Computed values

| crystal | space group | case | experimental value | functional | calculated energy gap [eV] |
|---|---|---|---|---|---|
| low quartz (silica) | - | +1.2% [0001] uniaxial strain | unstrained SiO2 (α-quartz, P3121): band gap = 8.9 eV | HSE06@PBE | 7.64 |
| L21 ZrAu$_{2}$In | - | - | - | DFT-PBEsol | 0.00 |
| cadmium sulfide | P6$_{3}$/mmc | - | CdS (P63mc): band gap = 2.4 eV (295 K) | PBE0@PBE | 2.33 |
| ZnAl2O4 spinel | Fd-3m | +0.8% uniaxial strain along [001] | - | HSE06@PBE | 5.93 |
| rutile tin dioxide | P4$_{2}$/mnm | (001) biaxial strain, ε = +1.5% | unstrained SnO2 (P42/mnm): band gap = 3.5 eV (approximate) | HSE06@PBE | 2.60 |
| Li$_{4}$ClF$_{3}$ | Pm$\bar{3}$m | - | - | HSE06@PBE | 9.30 |
| GaAlN2 | P4/mmm | +1.2% biaxial strain in the (001) plane | - | HSE06@PBE | 2.28 |
| CsRbH2 | P4/mmm | - | - | HSE06@PBE | 2.98 |
| ZrOs | Pm$\bar{3}$m | - | band gap = 0 eV (a metal, no gap) | DFT (LDA) | 0.00 |
| lithium antimonide | Fm$\bar{3}$m | - | band gap = 1.25 eV (β) | HSE06@PBE | 1.21 |
| c-boron nitride | - | - | band gap = 6.3 eV (zincblende, single crystal, indirect, band edge emission) | GW (G0W0@PBEsol) | 6.05 |
| rock-salt lanthanum phosphide | - | - | - | LDA (VWN) | 0.00 |
| ordered Mo$_{3}$Si$_{0.5}$Ge$_{0.5}$ | Pm$\bar{3}$ | - | - | DFT-PBEsol | 0.00 |
| berndtite (tin disulfide) | P$\bar{3}$m1 | (0001) biaxial strain, ε = +2% | SnS2 (P-3m1): band gap = 2.1 eV (n-type) | HSEsol | 1.78 |
| lithium cyanamide | I4/mmm | shear strain of +1.8% between the [100] and [001] directions | - | DFT-PBEsol | 3.64 |
| sodium bromide | Cmcm | - | NaBr (NaCl structure, Fm-3m): band gap = 7.5 eV | HSE06@PBE | 4.82 |
| InAl$_{2}$SbAs$_{2}$ | I$\bar{4}$m2 | - | - | DFT-r2SCAN | 1.10 |
| antifluorite rubidium oxide | - | - | - | GW (G0W0@PBE) | 2.63 |
| Na$_{8}$SO$_{3}$ | Pm$\bar{3}$m | - | - | DFT-PBEsol | 1.80 |
| NaSbSe2 | R-3m | - | NaSbSe2 (Fm-3m): band gap = 1.3 eV (298 K, approximate) | DFT-HSE06 | 1.16 |
| wurtzite zinc selenide | P6$_{3}$mc | - | band gap = 2.8 eV (wurtzite, 0 K, direct) | HSE06@PBE | 2.43 |
| zinc-blende GaAs | F-43m | +1.5% shear strain between [110] and [001] | unstrained GaAs (sphalerite, F-43m): band gap = 1.43 eV (at Γ) | GW (G0W0@PBE) | 1.15 |
| fluorite-type strontium chloride | - | - | band gap = 7.5 eV (Cl K and L2) | DFT-r2SCAN | 5.97 |
| rock-salt calcium telluride | - | - | optical gap = 4.1 eV | GW (G0W0@PBE) | 2.73 |
| Ag$_{2}$Sn | R$\bar{3}$m | - | - | DFT-PBEsol | 0.00 |
| gamma-titanium aluminide | P4/mmm | -1% [110] uniaxial strain | unstrained TiAl (phase not stated): band gap = 0 eV (metallic, no gap) | DFT-r2SCAN | 0.00 |
| zinc-blende beryllium selenide | F$\bar{4}$3m | - | band gap = 4.2 eV | PW91 | 2.64 |
| Sr$_{2}$ZnAs$_{2}$ | I4/mmm | - | - | WC | 0.34 |
| cubic boron arsenide | F$\bar{4}$3m | - | band gap = 1.82 eV (cubic (zinc blende), single crystal, 300 K, UV-visible absorption) | DFT-PBEsol | 1.08 |
| elpasolite Cs$_{2}$NaInF$_{6}$ | - | - | - | WC | 5.58 |
| NaLi$_{2}$Sb | Fm$\bar{3}$m | - | - | PBE0@PBE | 1.83 |
| platinum(II) sulfide | P4$_{2}$/mmc | -1.5% [001] uniaxial strain | unstrained PtS (P42/mmc): optical gap = 0.8 eV (300 K, direct) | HSE06@PBE | 1.64 |